Calculated properties

NbV2Sb [No. 40]
functional: HSE06
ΔEf: -0.34 eV per atom

Be2Cd3SSe4 [No. 119]
functional: OFR2
reciprocal of the direction-averaged inverse hole effective mass: 0.321 m₀

MnPtGe [No. 194]
functional: r²SCAN
elastic stiffness constant C13: 89.61 GPa
elastic stiffness constant C33: 128.4 GPa
elastic stiffness constant C44: 27.79 GPa
max. atomic spin moment ms: 4.198 μB
local orbital moment on the most magnetic species: 0.007 μB
νH: 0.382

PbZnTe2 [No. 12]
functional: r²SCAN
lattice parameter a: 7.136 angstrom
lattice parameter b: 14.33 angstrom
lattice constant c: 7.687 angstrom
D_calc: 6.801 g cm⁻³
mean nearest-neighbor separation: 2.761 angstrom
interaxial angle β in the conventional cell: 100.5 deg

Ir4PtNi [No. 6]
functional: r²SCAN
Ir-site bond length averaged over the 12 nearest neighbours: 2.704 angstrom

Ti2Si [I4/mcm]
functional: GGA-PBEsol
density of electronic states g(E) within roughly 0.2 eV on either side of the Fermi level: 0.510 states/eV per atom
GH: 106.0 GPa
Young's modulus (Voigt–Reuss–Hill average): 257.1 GPa
elastic stiffness constant C11: 249.9 GPa
elastic stiffness constant C12: 105.8 GPa
elastic stiffness constant C13: 80.54 GPa

Hf5Si3 [No. 193], on the lattice of Ti5Si3
functional: HSE06
density of electronic states g(E) within roughly 0.4 eV on either side of the Fermi level: 0.257 states/eV per atom

AuCu2GeTe4 [No. 121], +3% biaxial strain in the (001) plane, other dimensions held
functional: r²SCAN
density of electronic states g(E) within roughly 0.2 eV on either side of the Fermi level: 0.515 states/eV per atom
strain energy Es: 17.27 meV atom⁻¹
average in-plane stress (tensile positive): 3.216 GPa

In3S4 [No. 215]
functional: PET-OMat-S (machine-learned potential)
remark: without LO-TO splitting
highest-frequency Γ mode without LO–TO splitting: 251 cm^-1

Hf2VS2Se4 [No. 8], +2% biaxial strain in the (001) plane
functional: r2SCAN+D3(BJ)
theoretical band gap: 0.00 eV

AgYPo2 [No. 166]
functional: r2SCANh
atomic volume: 31.4 Å³ per atom

HoFe3Cu2 [No. 191]
functional: BEEF-vdW
density of electronic states g(E) within roughly 0.2 eV on either side of the Fermi level: 1.719 states/eV per atom
spin polarisation of the electronic states near the Fermi level: -77.22 %
max. atomic spin moment ms: 3.452 μB

Hf2TaMn3 [R-3m]
functional: optPBE-vdW
theoretical band gap: 0.00 eV

RbCrSe2 [No. 15]
functional: GGA-PBEsol
atomic volume: 28.5 Å³ per atom

Ag7Cu [No. 225]
functional: GGA-PBEsol
D_calc: 10.59 g cm⁻³
mean nearest-neighbor separation: 2.831 angstrom
lattice parameter a: 8.007 angstrom
Ag-site bond length averaged over the 12 nearest neighbours: 2.831 angstrom

Pd7Cd [Fm-3m], +1.2% biaxial strain in the (110) plane
functional: LDA
density of electronic states g(E) within roughly 0.2 eV on either side of the Fermi level: 1.497 states/eV per atom

YSc3Pd8Cu4 [No. 71], +0.75% uniaxial strain along [001]
functional: PET-OMat-S (machine-learned potential)
atomic volume: 16.0 Å³ per atom

ZrRuCoGe [No. 216]
functional: r²SCAN
net magnetization: 0.25 μB per atom

Rb2MnCl4 [No. 139]
functional: LDA
atomic volume: 26.4 Å³ per atom
expt.: volume 29.40 Å³/atom (diffraction)

ordered Si0.5Ge0.5 [No. 119]
functional: AM05
density of electronic states g(E) within roughly 0.2 eV on either side of the Fermi level: 0.361 states/eV per atom
⟨vF⟩: 13.08 10⁵ m/s

Au3NiIn2 [P3m1]
functional: optB88-vdW
theoretical band gap: 0.00 eV

LiCdInSe3 [No. 8]
functional: HSEsol
effective mass of electrons: 0.17 m₀

Ga5PAs2Sb2 [I-4m2]
functional: r²SCAN
ΔEf: -0.33 eV per atom

Ti5Fe4Au [No. 123]
functional: HSE06
density of electronic states g(E) within roughly 0.2 eV on either side of the Fermi level: 0.372 states/eV per atom